## trigonal Sn3Pb3Si2 (P3m1)
PET-MAD-S 1.6 (machine-learned potential) results
cell volume per atom: 33.4 A^3/atom

## monoclinic Si (C2/m), +0.8% (001) biaxial strain
DFT-PBE results
cell volume per atom: 21.5 A^3/atom
measured: unstrained Si (Fd-3m): volume 20.02 Å³/atom (298 K, diffraction)

## monoclinic W2MoSi6 (C2/m), -0.75% (001) biaxial strain
PET-MAD-S 1.6 (machine-learned potential) results
cell volume per atom: 13.2 A^3/atom

## trigonal Co2Ni2SnGe (P3m1)
SevenNet-l3i5 (machine-learned potential) results
cell volume per atom: 12.8 A^3/atom

## LiAg3Cl4 (C2/m), -1.5% biaxial strain in the (001) plane
DFT-PBE results
cell volume per atom: 20.8 A^3/atom

## orthorhombic AlB2As3 (Cmcm)
rev-vdW-DF2 results
cell volume per atom: 20.3 A^3/atom

## CuPt-type In0.5Ga0.5As, +0.8% (0001) biaxial strain
DFT-PBE results
cell volume per atom: 27.0 A^3/atom

## wurtzite InSb (P6_3mc), -1% (0001) biaxial strain
DFT-r2SCAN results
cell volume per atom: 34.7 A^3/atom
measured: unstrained InSb (F-43m): volume 33.85 Å³/atom (diffraction)

## monoclinic Cr11MnAsP6 (Pm)
DFT-PBE results
cell volume per atom: 12.1 A^3/atom

## tetragonal MnFeNi6 (P4/mmm), +0.5% (001) biaxial strain
MEAM (force field) results
cell volume per atom: 11.3 A^3/atom

## tetragonal WTiO4 (I-4m2), at p = 10 GPa
DFT-PBEsol results
cell volume per atom: 10.3 A^3/atom

## tetragonal AlPO4 (I-4)
SevenNet-l3i5+D3(BJ) (machine-learned potential) results
cell volume per atom: 15.2 A^3/atom
measured: volume 12.94 Å³/atom (diffraction)

## Fe2Ni (P-3m1)
DFT-PBE results
cell volume per atom: 11.5 A^3/atom

## orthorhombic PbGeS2 (Pmc2_1), under uniaxial strain of -1% in the [100] direction
rev-vdW-DF2 results
cell volume per atom: 23.3 A^3/atom

## orthorhombic Sc3NiC4 (Immm)
DFT (LDA) results
cell volume per atom: 10.6 A^3/atom

## tetragonal Fe2CoPd (P4/mmm)
DFT-PBE results
cell volume per atom: 12.7 A^3/atom

## cubic Mo6PtAl (Pm-3), under uniaxial strain of -2% in the [001] direction
EAM (force field) results
cell volume per atom: 16.1 A^3/atom

## rhombohedral LaOF
DFT-PBEsol results
cell volume per atom: 15.5 A^3/atom
measured: volume 15.96 Å³/atom (diffraction)

## orthorhombic GaB3N2P2 (Imm2), -0.8% (010) biaxial strain
MACE-MPA-0+D3(BJ) (machine-learned potential) results
remark: doubtful: it relaxed to a cell whose proportions differ from the given one's by over 8%
cell volume per atom: 13.4 A^3/atom

## hexagonal KCaCO3F (P-6m2), -3.6% (0001) biaxial strain
PET-OMat-S (machine-learned potential) results
cell volume per atom: 14.1 A^3/atom
measured: unstrained KCaCO3F (P-6m2): volume 14.32 Å³/atom (293 K, diffraction)

## cubic LiLu4GaS8 (F-43m)
DFT-PBEsol results
cell volume per atom: 22.2 A^3/atom

## orthorhombic RuCoIrPtSi8 (Pmm2), +2.4% (001) biaxial strain
DFT-PBE results
cell volume per atom: 15.2 A^3/atom

## trigonal ordered ReS0.75Se1.25 (P3m1)
rev-vdW-DF2 results
cell volume per atom: 19.0 A^3/atom

## orthorhombic LiCrTiO4 (Imma)
rigid-ion Morse (force field) results
cell volume per atom: 10.6 A^3/atom